First-principles data

Within r2SCAN meta-GGA, ScTa5C5 (space group C2/m) is found to have a width of the hyperbolic range of photon energy of 0.00 eV, a chroma C* of 2, a lightness L* of 74, a redness a* of -2, a yellowness b* of 1 and a least plasma energy over polarisations of 3.29 eV.
Within r2SCAN+rVV10, the (202̄1) facet of Lu₃NiRhIn₄ (space group P6̄) (NM calculation) is found to have a surface energy of 1.5 J/m².
The (010) facet of TiSnO₄ (space group Cmmm) was studied in r2SCAN+rVV10, where its surface energy equals 1.2 J/m².
Within the bands' velocities (r2SCAN, with PBEsol's spin-orbit correction), Hf2Ti3N4 (space group P-3m1) is found to have a plasma energy in r2SCAN, with any correction for spin-orbit coupling of 4.03 eV.
Within r2SCAN meta-GGA, η-W₃Co₃N is found to have a largest atomic moment of 1.81 μB, a magnetisation of 0.76 T, a size of the spin polarisation at Fermi level of 9 % and a lead of parallel spins over the best other order of 67 meV per magnetic atom.
The (211) surface of GdNi2 (space group Fd-3m) was studied in r2SCAN meta-GGA, where its surface energy equals 1.6 J/m².
CuGeAsTe (space group Pca2₁) was studied in r2SCAN+rVV10, where its shear modulus equals 31 GPa and its Young's modulus equals 81 GPa.
Within DD-r2SCANH with spin-orbit coupling, Zn2VN3 (space group Cmc21) is found to have a computed band gap of 2.3 eV. In experiments on Zn2VN3 (alloy, P63mc), the band gap is 2.15 eV (film, optical transmittance edge).
AgCuHgSnS4 (space group I-4) (temperature: 300) was studied in r2SCAN meta-GGA, where its share of the heat-carrying phonons' scattering that is by four-phonon collisions at 300 K by the Boltzmann equation in r2SCAN equals 37.4 % and its free path beyond which half of the heat is carried at 300 K by the Boltzmann equation in r2SCAN equals 17.7 nm.
FeCo5Ga2 (space group P4/mmm) was studied in r2SCAN meta-GGA, where its bulk modulus equals 189 GPa.
Ag₂CdSiTe₃S (space group Cm) was studied in HSE06 hybrid DFT, where its computed band gap equals 1.2 eV.
The (112̄0) facet of CdInSbTe (space group R3m) was studied in r2SCAN meta-GGA, where its ionization energy equals 5.1 eV.
Within r2SCAN's bands fitted to HSE06's (with spin-orbit coupling), Ba2ZnGe2O7 (space group P-421m) is found to have a band gap of the bands used, in HSE06 with spin-orbit coupling of 5.05 eV.
Sr5Ag2O8 (space group I4/mmm) (temperature: 300) was studied in HSE06 hybrid DFT, where its lattice thermal conductivity in its best direction at 300 K by the Boltzmann equation in HSE06 equals 4.52 W/(m K), its mean lattice thermal conductivity with one isotope of each element at 300 K by the Boltzmann equation in HSE06 equals 4.02 W/(m K), its share of the heat-carrying phonons' scattering that is by four-phonon collisions at 300 K by the Boltzmann equation in HSE06 equals 10.3 %, its free path beyond which half of the heat is carried at 300 K by the Boltzmann equation in HSE06 equals 12.1 nm, its lattice thermal conductivity along a at 300 K by the Boltzmann equation in HSE06 equals 3.76 W/(m K) and its lattice thermal conductivity along b at 300 K by the Boltzmann equation in HSE06 equals 3.76 W/(m K).
Ag₄TeSe₂ (space group P1) was studied in r2SCAN meta-GGA, where its shear modulus equals 10 GPa and its Young's modulus equals 28 GPa.
Y₃ScO (space group Pm3̄m) was studied in r2SCAN meta-GGA, where its bulk modulus equals 66 GPa.